Simulation summary

Task: estimate the SG4 result for AlBi2Se4 in Pbam.
Answer: mean atomic volume 25 Å³/atom

Q: What does r²SCAN give for Co2AsPS2 in Pm?
A: The mean atomic volume is 14 Å³/atom.

Task: estimate the GGA-PBEsol result for Hg2SnGeAs4 in I-4.
Answer: mean atomic volume 27 Å³/atom

Q: What does HSE06 give for LiLuS2 in R-3m?
A: The mean atomic volume is 19 Å³/atom.

Q: What does r²SCAN+rVV10 give for Mo4Cr9 in R-3m?
A: The mean atomic volume is 13 Å³/atom.

As measured, CoC4N2H8O4 (C2/m) has a volume of 8.70 Å³/atom (120 K, diffraction).
Task: estimate the MACE-MPA-0+D3(BJ) (machine-learned potential) result for CoC4N2H8O4 in C2/m.
Answer: mean atomic volume 9 Å³/atom

Q: What does GGA-PBEsol give for Ba6RuOsN6O in R3?
A: The mean atomic volume is 21 Å³/atom.

Task: estimate the LDA result for Mg4GaPb in P4/mmm.
Answer: mean atomic volume 23 Å³/atom